DFT results

* GeSiO4 (Cc), +0.8% biaxial strain in the (001) plane: revPBE mean atomic volume 15.9 Å³ per atom
* GaZn2AgO4 (P2/m): PET-OMat-S (machine-learned potential) mean atomic volume 11.8 Å³ per atom
* V2O5 (R-3m): PET-OMat-S (machine-learned potential) mean atomic volume 18.1 Å³ per atom; vs measured: V2O5 (Pmmn): volume 12.65 Å³/atom (diffraction)
* SnSrO3 (Imma): rigid-ion Morse (force field) mean atomic volume 13.4 Å³ per atom; vs measured: SnSrO3 (Pnma): volume 13.07 Å³/atom (diffraction)